DFT results

formula  symmetry  system  theory  volume [Å³ per atom]  experimental value
PdPt3  R-3m  -  MACE-MPA-0 (machine-learned potential)  15.6  -
trigonal ZrSiO₄  P3̄m1  -  rigid-ion Morse (force field)  23.9  ZrSiO4 (I41/amd): volume = 10.91 Å³/atom (diffraction)
MgZn5O6  Cm  -  MACE-MPA-0+D3(BJ) (machine-learned potential)  12.1  -
orthorhombic YInAlN₃  Amm2  -  PET-OMat-S (machine-learned potential)  12.7  -
trigonal Ge₅Si₃  P3m1  -  DFT (PBE)  22.5  -
tetragonal VTaO₄  I4₁md  -  DFT (PBEsol)  10.9  -
Sn6P3I2Cl  C2/m  at 0.5 GPa  PET-OMat-S (machine-learned potential)  28.5  -
monoclinic CoNiAl₂  P2₁  -  DFT (PBEsol)  11.9  -
rhombohedral YScO₃  R3̄c  pressure: 4.5 GPa  MACE-MPA-0 (machine-learned potential)  12.4  -
rhombohedral Hf₄CN₃  R3̄m  -  DFT (PBEsol)  11.6  -
orthorhombic Zn₃STe₂  C222  -  MACE-MPA-0 (machine-learned potential)  26.4  -
tetragonal Fe₅Co₄Mn  P4/mmm  -  DFT (PBEsol)  10.9  -
tetragonal Ta₃W₂Cr₃N₄  P4mm  pressure: 2 GPa  PET-OMat-S (machine-learned potential)  11.4  -
hexagonal CaGa₂  P6₃/mmc  -  PET-MAD-S 1.6 (machine-learned potential)  21.2  -
GaAlAsSb  Pmm2  -  rev-vdW-DF2  26.9  -
tetragonal Ba₂ZrPbO₆  P4/mmm  under uniaxial strain of -2% in the [110] direction  DFT (PBEsol)  15.0  -
hexagonal MoP  P6₃/mmc  -  DFT (r2SCAN)  14.5  MoP (P-6m2): volume = 14.35 Å³/atom (diffraction)
rhombohedral HgZnTe₂  R3m  (112̄0)-plane biaxial strain: +2%  DFT (PBEsol)  32.0  -
monoclinic ZrMoN₂  C2/m  (001)-plane biaxial strain: +0.8%  DFT (PBEsol)  11.1  -
orthorhombic InAl₃As₄  Amm2  -  PET-MAD-S 1.6 (machine-learned potential)  24.2  -
monoclinic GeSi₃O₈  C2  -  MACE-MPA-0 (machine-learned potential)  15.7  -
tetragonal CsSnI₂Br  P4/mmm  -  MACE-MPA-0+D3(BJ) (machine-learned potential)  44.6  -
monoclinic Nb₂CoInS₂  Pm  (001)-plane biaxial strain: +3%  SevenNet-0 (machine-learned potential)  17.1  -
monoclinic YSc₄InN₆  C2/m  (001)-plane biaxial strain: +1.6%  SevenNet-0 (machine-learned potential)  12.5  -